Computed values

When TiSnPb2O6 (space group Fm-3m) is calculated with DFT (LDA), the volume is 12.4 Å³ per atom.
We ran AM05 on Pt3Hf2Ca (space group P4/mmm) (remark: doubtful: it includes the strain energy of another functional's geometry) and found that its formation energy is -0.95 eV per atom.
Experimentally, unstrained CuCrO2 (R-3m) has an ordered moment of 2.8 μB (single crystal, for Cr, 5 K, neutron diffraction). We ran DFT-r2SCAN on CuCrO2 (space group P63/mmc) (+1.5% biaxial strain in the (0001) plane) and found that its largest spin moment on one atom is 2.756 μB.
We ran DFT-PBEsol on Pt2FeGe (space group Fm-3m) and found that its density of states within about 0.2 eV of the Fermi level is 0.955 states/eV per atom, its mean Fermi velocity is 3.820 10⁵ m/s, its spin polarisation near the Fermi level is -45.10 % and its largest spin moment on one atom is 2.880 μB.
We ran MS0 on Ag3W5 (space group Cmm2) and found that its calculated band gap is 0.00 eV.
We ran AM05 on Zn7W (space group Fm-3m) and found that its volume is 13.8 Å³ per atom.
As measured, Sc2O3 (C2/m) has a density of 4.163 g/cm³ (monoclinic). When B-type Sc2O3 (space group C2/m) is calculated with DFT-r2SCAN, the lattice constant a is 13.28 Å, the lattice constant b is 3.203 Å, the lattice constant c is 8.020 Å, the density is 4.099 g/cm³, the mean distance to the nearest neighbour is 2.079 Å and the β of the conventional cell is 100.6 °.
When MgYCu4 (space group F-43m) is calculated with DFT-r2SCAN, the formation energy is -0.23 eV per atom.
We ran DFT-HSE06 on Li2InAlSSe3 (space group P1) and found that its onset of strong absorption (10 per μm) is 4.101 eV, its reflectance at 589 nm is 15.20 %, its refractive index at 589 nm is 2.278, its extinction coefficient at 589 nm is 0.000, its refractive index at 193 nm is 2.728 and its extinction coefficient at 193 nm is 1.331.
We ran optPBE-vdW on La2BaO2 (space group I4/mmm) (+3% biaxial strain in the (110) plane, other dimensions held) and found that its density of states within about 0.2 eV of the Fermi level is 1.045 states/eV per atom, its energy relative to the unstrained cell is 10.96 meV/atom and its mean in-plane stress, positive in tension is 1.708 GPa.
When ordered InP0.5As0.5 (space group Pm) is calculated with PET-MAD-S 1.6 (machine-learned potential), the lowest optical phonon at the zone centre (negative if imaginary) is 42.92 cm⁻¹.
We ran DFT (LDA) on LiF2H (space group R-3m) and found that its volume is 8.0 Å³ per atom.
When In2Pt5Sc (space group I4/mmm) is calculated with DFT-r2SCAN, the density of states within about 0.2 eV of the Fermi level is 0.265 states/eV per atom.
When Al3Nb4 (space group I4/mmm) (+1.5% biaxial strain in the (001) plane) is calculated with DFT-PBEsol, the volume is 17.4 Å³ per atom.
When InSc2O (space group R-3m) is calculated with DFT-r2SCAN, the density of states within about 0.2 eV of the Fermi level is 0.301 states/eV per atom and the mean Fermi velocity is 5.037 10⁵ m/s.
When Rh8V (space group I4/mmm) is calculated with HISS, the volume is 13.3 Å³ per atom.
In the lab, Ge2Bi2Te5 (P-3m1) shows a formation enthalpy of -210 kJ/mol (powder, 298 K, EMF of concentration cells). We ran MACE-MPA-0 (machine-learned potential) on Ge2Bi2Te5 (space group Cm) and found that its formation energy is -0.15 eV per atom.
When ordered Hg0.125Mg0.875S0.75Se0.25 (space group P3m1) is calculated with DFT-r2SCAN, the onset of strong absorption (10 per μm) is 3.751 eV, the reflectance at 589 nm is 14.29 %, the refractive index at 589 nm is 2.204, the extinction coefficient at 589 nm is 0.145, the refractive index at 193 nm is 2.665 and the extinction coefficient at 193 nm is 1.647.
We ran DFT-HSE06 on Sn4AgAuPdCo (space group Cm) and found that its calculated band gap is 0.00 eV.
We ran DFT-HSE06 on AlVCl4I2 (space group C2/m) (on the lattice of VCrCl4I2) and found that its calculated band gap is 2.24 eV.
When Hf3Zr2MnGaSb2 (space group Amm2) (spins ferromagnetic) is calculated with DFT-PBEsol, the magnetic moment is 0.36 μB per atom.
We ran TPSS on Hf3VS4Te4 (space group P3m1) and found that its density of states within about 0.4 eV of the Fermi level is 0.386 states/eV per atom, its spin polarisation near the Fermi level is 37.08 % and its largest spin moment on one atom is 1.379 μB.
We ran DFT-PBEsol on Ru3TiHf (space group P4mm) and found that its formation energy is -0.16 eV per atom.
We ran DFT-r2SCAN on Ag4TeO4S (space group P213) (at 10 GPa) and found that its hole mass (harmonic mean over directions) is 6.340 m_e.